Computed values

r²SCAN+U gives orthorhombic Ba2CrO4 (barium chromium oxide) in Pnma a net magnetic moment of 0.00 μB/atom. r²SCAN+rVV10 predicts that monoclinic NaCrCl3 (sodium chromium chloride) in Cc has a formation energy of -1.70 eV/atom. DFT (r2SCAN) gives TlMgVO4 in R3 a volume of 18.3 Å³/atom. r²SCAN+rVV10 gives trigonal TlPO3 in P-31c a density of 6.50 g/cm³, an energy above competing phases of 202 meV/atom and a cohesive energy of 4.70 eV/atom. r²SCAN+rVV10 gives triclinic Si4H12O3 in P1 a volume of 11.8 Å³/atom. r²SCAN+rVV10 predicts that monoclinic Ru3As4Te2 in P2_1/c has a formation energy of -0.48 eV/atom. hybrid DFT (HSE06) predicts that Ba2YNbO6 in Fm-3m has a calculated band gap of 4.55 eV. Measurements on it find a band gap of 3.8 eV (powder, diffuse reflectance). DFT (PBE) gives rhombohedral B2O3 in R-3c a formation energy of -1.53 eV/atom. In experiments on B2O3 (phase not stated), the formation enthalpy is -1273.5 kJ/mol (298.15 K). DFT (PBE) gives cubic KNiH3 (potassium nickel hydride) in Pm-3m a formation energy of -0.01 eV/atom. r²SCAN+rVV10 gives monoclinic NaNi2AlO6 (sodium nickel aluminum oxide) in P2/c a volume of 11.2 Å³/atom. r²SCAN+U predicts that double perovskite MnNiTb2O6 has a bulk modulus of 196 GPa. r²SCAN+rVV10 gives tetragonal ReCl5 (rhenium chloride) in I4/m a net magnetic moment of 0.00 μB/atom. DFT (r2SCAN) predicts that monoclinic CuSbS2 in C2/c (NM calculation) has a volume of 21.6 Å³/atom. Measurements on CuSbS2 (Pnma) find a volume of 20.69 Å³/atom (diffraction). DFT (r2SCAN) gives orthorhombic Lu3InS6 (lutetium indium sulfide) in Fdd2 a bulk modulus of 53 GPa. r²SCAN+U predicts that tetragonal CuNi4O5 (copper nickel oxide) in I4/m has a net magnetic moment of 0.00 μB/atom. r²SCAN+rVV10 predicts that cubic Cs2NaCeCl6 (cesium sodium cerium chloride) in Fm-3m has a formation energy of -2.50 eV/atom. As measured, it has a formation enthalpy of -2389 kJ/mol (ideal cryolite (elpasolite), cubic, single crystal, 298 K, solution calorimetry with thermochemical cycle). a test of r²SCAN's magnetic order (no splitting calculated) gives CrS in C2/c a mean altermagnetic splitting in HSE06 of 0.000 eV. DFT (PBE) gives BaMgAg in Pnma a volume of 31.2 Å³/atom. r²SCAN+U gives orthorhombic La2NiO4HF in Ama2 a calculated band gap of 3.50 eV. r²SCAN+U predicts that α-Mn2GeO4 has a calculated least direct gap of 1.88 eV. DFT (r2SCAN) predicts that orthorhombic NaTeF5 in Pnma has a formation energy of -2.52 eV/atom. DFT (PBE) predicts that monoclinic Cs2LuInBr6 (cesium lutetium indium bromide) in P2_1/c has a formation energy of -1.65 eV/atom. DFT (r2SCAN) predicts that tetragonal K4RhO5 (potassium rhodium oxide) in I4 has a density of 3.26 g/cm³, an energy above competing phases of 10 meV/atom and a cohesive energy of 3.56 eV/atom. DFT (r2SCAN) gives Heusler MnCo2Sb in Fm-3m a formation energy of -0.17 eV/atom. DFT (r2SCAN) gives orthorhombic Hf4OsIrGe2 (hafnium osmium iridium germanide) in Amm2 a net magnetic moment of 0.00 μB/atom. DFT (r2SCAN) predicts that monoclinic Zr2CrFeGe2 (zirconium chromium iron germanide) in P2_1/m has a density of 7.20 g/cm³, an energy above competing phases of 18 meV/atom, a cohesive energy of 5.14 eV/atom and a states at Fermi level of 0.47 per eV per atom. hybrid DFT (HSE06) predicts that rhombohedral Tl4Nb4O13 (thallium niobium oxide) in R3m has a volume of 14.3 Å³/atom. r²SCAN+rVV10 gives monoclinic V3O7 (vanadium oxide) in P2_1/m a bulk modulus of 54 GPa. DFT (r2SCAN) gives tetragonal Mn2FePd5As (manganese iron palladium arsenide) in I-4m2 a largest atomic moment of 4.09 μB, a magnetisation of 0.00 T, a size of the spin polarisation at Fermi level of 0.0 % and a lead of parallel spins over the best other order of -135 meV per magnetic atom. DFT (r2SCAN) gives cubic OsO3 (osmium oxide) in Pm-3m a formation energy of -1.05 eV/atom. hybrid DFT (HSE06) predicts that monoclinic Gd2O3 has a calculated band gap of 5.33 eV. Measurements on it find an optical gap of 5.1 eV (roughly, at an unstated temperature, by electron energy-loss spectroscopy, on a thinned polycrystal). hybrid DFT (HSE06) predicts that cubic Ba2YbWO6 (barium ytterbium tungsten oxide) in Fm-3m has a calculated band gap of 0.72 eV.